First-principles data

Within hybrid DFT (HSE06), sodium substituting for strontium in tetragonal SrGaSi [I41md] (1 in 10) is found to have a substitutional energy of 1.65 eV.
Within DFT-LDA, Sb substituting for S in Ga2S2Te [I41md] (1 in 12) (remark: doubtful) is found to have a total spin magnetic moment of the cell of 0.279 μB and a largest on-site spin moment of 0.048 μB.
A thin (100)-oriented layer of Ti3GaAl2 (about 8 Å thick ({112} on the underlying tetragonal axes), with Sn for the outermost Al) was studied in DFT (r2SCAN), where its work function Φ equals 4.15 eV.
Within rMS-RPBEl, orthorhombic Ta6Cr5Mn [Immm] is found to have a density of states within about 0.4 eV of the Fermi energy of 0.953 states/eV per atom.
Within DFT (r2SCAN), a (101) film of Sr3Co2O4Cl2 (about 8 Å thick, with Mn for the outermost Co) is found to have a density of states within about 0.2 eV of the Fermi energy of 0.046 states/eV per atom, a spin polarisation in the vicinity of the Fermi level of 60.01 % and a largest on-site spin moment of 4.301 μB.
chalcopyrite ZnGeAs2 [I-42d] was studied in hybrid DFT (HSE06), where its a equals 5.700 Å and its lattice constant c equals 11.21 Å. In experiments on it, a = 5.672, c = 11.153 Å (chalcopyrite, 298 K).
Within DFT (r2SCAN), the neutral silver vacancy in monoclinic RbKAgP [P21/m] (32-atom cell) is found to have a displacement d_max of the most displaced host atom of 0.138 Å.
Within HSE12s, PrLiIn5 [P4/mmm] is found to have a magnetic moment of 0.29 μB/atom.
Within mTASK, the (010) surface of monoclinic AuAlS2 [P2/c] (10.6 Å film) is found to have an IP of 5.29 eV.
Within r2SCAN+rVV10, indium substituting for zinc (next to 4 Se) in trigonal HgZn2Se2Te [P3m1] (1 in 8) is found to have a theoretical gap between the highest occupied and lowest unoccupied levels of 0.000 eV.
Within MACE-MPA-0 (machine-learned potential), a neutral Al-on-Ta antisite in TaCuAl6 [P4/mmm] (32-atom cell, from the pure elements) is found to have an E_f of 1.18 eV.
Within DFT (r2SCAN), the neutral sulfur vacancy (next to 1 Ta) in a sheet of TaSnPtS6 (27-atom cell) (remark: doubtful) is found to have a work function Φ of 5.11 eV.
TaNb2WS8 [P-6m2] was studied in GFN1-xTB (tight binding), where its density of states within about 0.4 eV of the Fermi energy equals 0.679 states/eV per atom.
Within DFT (PBEsol), the (110) surface of Zr2VTe4 [C2/m] (11.2 Å film) is found to have a magnetic moment of 0.38 μB/atom.
Within PBEsol+DMFT, a 2D form of TiCrCl6 is found to have a maximum dynamically screened moment of a d shell in the paramagnetic state of 3.014 μB and a max. instantaneous d moment of 3.159 μB.
The (110) surface of orthorhombic FrZnI3 [Cmc21] (14.5 Å film) was studied in HSEsol, where its IP equals 6.27 eV.
The (001) surface of monoclinic Ta2PtPd4 [C2/m] (12.6 Å film) was studied in TM (remark: doubtful: it includes the strain energy of another functional's geometry), where its surface energy per unit area equals 2.90 J/m^2.
Within AM05, monoclinic Ca4CdAu3Zn8 [Cm] is found to have a density of states within about 0.4 eV of the Fermi energy of 0.496 states/eV per atom.
Neutral interstitial magnesium in cubic Mg7TiH16 [Fm-3m] (24-atom cell) was studied in DFT (r2SCAN) (remark: doubtful), where its spin polarisation in the vicinity of the Fermi level equals -24.61 % and its largest on-site spin moment equals 0.141 μB.
Within HISS+SOC, the (110) surface of cubic NaBaHgBi [F-43m] (8.5 Å film) is found to have a theoretical lowest direct bandgap of 0.558 eV.
Within r2SCAN+rVV10, the neutral lead vacancy (site 6 of 7) in monoclinic Pb7S3SeTe3 [Cm] (42-atom cell) is found to have a theoretical largest gap near EF of 1.056 eV and a theoretical gap between the highest occupied and lowest unoccupied levels of 0.000 eV.
Within SCAN, the (100) surface of tetragonal Pb2SeTe [I41/amd] (15.7 Å film) is found to have a theoretical lowest direct bandgap of 0.746 eV. In the lab, bulk PbSe0.5Te0.5 (alloy, Fm-3m) shows a band gap of 0.3 eV (300 K, optical gap).
Within r2SCAN+SOC, the (11-20) surface of hexagonal BaPtZn [P-6m2] (17.5 Å film) is found to have a surface energy per unit area of 0.75 J/m^2.
The (11-20) surface of hexagonal YNbN2 [P63/mmc] (6.3 Å film) was studied in PET-OMat-S (machine-learned potential), where its surface energy per unit area equals 2.00 J/m^2.